aluminum antimonide (AlSb) (I-4m2, tetragonal), (100) surface plane, 5.5 Å film by LDA => WF 4.38 eV [observed: AlSb (zincblende, F-43m): work function 4.86 eV]
rock-salt InP, substitutional oxygen on the phosphorus site, 1 in 16 by PBEsol (remark: doubtful) => electronic density of states near the Fermi level (within about 0.4 eV) 0.411 states/eV per atom
In4GaSb5 (Cm) by PBEsol => calculated band gap 0.00 eV [observed: Ga0.2In0.8Sb (alloy, F-43m): band gap 0.23 eV (polycrystal, 300 K, electrical and optical)]
gallium aluminum nitride (Ga$_{3}$AlN$_{4}$) (Cm, monoclinic), (010) surface plane, 8.0 Å film by PBE => surface formation energy 1.78 J/m2
CeNi2SiGe (I4mm), (100) surface, 8.2 Å film by PBE => mean nearest-neighbour distance 2.411 Å, geometric slab thickness excluding atomic radii 6.552 Å, min. internuclear distance 2.257 Å
Co-Rh-Al compound Co$_{2}$RhAl$_{3}$ (P-3m1, trigonal) by PBE => polarization-averaged intraband plasma energy 4.160 eV, basal-plane Drude plasma energy ħω_p 4.172 eV, c-axis Drude plasma frequency 4.137 eV, mean ρ$_{0}$ × λ over crystal directions 17.34 10⁻¹⁶ Ω m², resistivity–mean free path product in the basal plane 17.26 10⁻¹⁶ Ω m², out-of-plane (c-axis) ρλ product 17.48 10⁻¹⁶ Ω m²
potassium sodium germanide (KNaGe$_{7}$) (P3m1, trigonal) by PBE (remark: doubtful) => electronic density of states near the Fermi level (within about 0.2 eV) 0.305 states/eV per atom
aluminum hafnium carbide (Al$_{4}$Hf$_{2}$C$_{5}$) (R-3m, rhombohedral), neutral missing carbon atom (next to 3 Al and 3 Hf), 33-atom cell by PBE => average outward breathing displacement of the defect's nearest neighbours 0.135 Å, max. displacement of host atoms 0.160 Å
Co-Ni-Al compound CoNi$_{2}$Al$_{3}$ (P-3m1, trigonal) by PBE => electronic density of states near the Fermi level (within about 0.2 eV) 0.647 states/eV per atom
manganese boride (MnB$_{2}$) (P6/mmm, hexagonal), (11-20) surface plane, 7.5 Å film by PBE (remark: not the ground state) => electronic density of states near the Fermi level (within about 0.2 eV) 0.285 states/eV per atom, spin polarisation near the Fermi level -18.19 %, largest local magnetic moment (spin contribution) 2.357 Bohr magnetons
tantalum niobium phosphide (TaNb$_{3}$P$_{4}$) (Cm, monoclinic) by PBE (remark: doubtful: it includes the strain energy of another functional's geometry) => formation enthalpy -1.02 eV/atom
CrSBr (Pmmn), sheet, 2 layers by r2SCAN+rVV10 => largest local magnetic moment (spin contribution) 2.779 Bohr magnetons
tin lead germanide (SnPb$_{2}$Ge$_{3}$) (I-4m2, tetragonal), neutral missing lead atom, 30-atom cell, from the pure elements by LDA (remark: doubtful: it includes the strain energy of another functional's geometry) => E$_{f}$ 1.76 eV
2H-CuGaO2 (P63/mmc), neutral Ga vacancy, 32-atom cell by PBEsol => average outward breathing displacement of the defect's nearest neighbours 0.118 Å, max. displacement of host atoms 0.152 Å
fcc Ir, copper at a substitutional site, 1 in 27 by PBEsol => cell length a 3.827 Å, average distance from the dopant site to its 12 nearest neighbors 2.707 Å, volumetric strain based on volume per atom -0.462 %
barium silicide (Ba$_{2}$Si) (Fm-3m, cubic) by PBEsol => volume 40.7 Å³ per atom
Au-Pb-Bi compound Au$_{4}$PbBi (I-4m2, tetragonal), substitutional indium on the bismuth site, under -0.8% of biaxial strain in the (001) plane, 1 in 4 by PBE => cell length a 5.697 Å, lattice parameter c 8.093 Å, average distance from the dopant site to its 16 nearest neighbors 3.366 Å, volumetric strain based on volume per atom -0.666 %
Sn$_{2}$SiGe(110) slab (Imm2, orthorhombic), 12.4 Å film, hydrogen-capped by WC => ionization potential 4.54 eV
Cd2SSe (P3m1), (11-20) surface, 8.6 Å film by HSE06@PBE => ionization potential 6.58 eV
MnP2GeSe6 (C2) by PBE => magnetic moment 0.50 μ_B/atom
Bi-Cu compound BiCu (P6$_{3}$/mmc, hexagonal), neutral missing bismuth atom, 32-atom cell by r2SCAN+rVV10 (remark: doubtful) => electronic density of states near the Fermi level (within about 0.4 eV) 0.377 states/eV per atom
post-perovskite NaMgF$_{3}$ by r2SCAN => volume 11.0 Å³ per atom [observed: NaMgF3 (Pnma): volume 11.25 Å³/atom (250 K, diffraction)]
ZrSeTe (P3m1), sheet, 1 layer by LDA (remark: doubtful) => WF 5.24 eV
VPtSi (F-43m), Al substituting for Si, 25% Al by PBEsol => cell length a 5.773 Å, average distance from the dopant site to its 4 nearest neighbors 2.534 Å, volumetric strain based on volume per atom 0.714 %
InAl2P3 (Imm2), (100) surface, 8.0 Å film by PBE => conduction band minimum below the vacuum level 4.11 eV
thallium vanadium oxide (TlVO$_{3}$) (Pbcm, orthorhombic) by PET-OMAD-S (machine-learned potential) => volume 16.3 Å³ per atom
gallium indium nitride (Ga$_{3}$InN$_{4}$) (Cm, monoclinic), (010) surface plane, 6.6 Å film by r2SCAN => conduction band minimum below the vacuum level 4.36 eV
ZnSiN2 (R3m), (11-20) surface, 6.1 Å film by HSE06@PBE => calculated band gap 2.83 eV
Nb-Ni-Al compound NbNiAl$_{2}$ (I-4m2, tetragonal), substitutional zinc on the aluminum site (site 1 of 2), 1 in 18 by PBE => cell length a 3.818 Å, lattice parameter c 8.125 Å, average distance from the dopant site to its 12 nearest neighbors 2.745 Å, volumetric strain based on volume per atom -0.163 %
WC-type TaC by PBE => electronic density of states near the Fermi level (within about 0.2 eV) 0.805 states/eV per atom, ⟨v$_{F}$⟩ 3.726 10⁵ m/s
InGa$_{3}$PBi$_{2}$Sb (Cm, monoclinic) by PET-OMAD-S (machine-learned potential) => aggregate shear-wave velocity V$_{S}$ 1.793 km/s, elastic-constant Debye temperature T$_{D}$ 194.2 K
ilmenite-type ZnGeO3 (R-3), Ga substituting for Ge, 12.5% Ga by PBE => cell length a 5.059 Å, lattice parameter c 14.03 Å, average distance from the dopant site to its 6 nearest neighbors 2.013 Å, volumetric strain based on volume per atom 0.173 %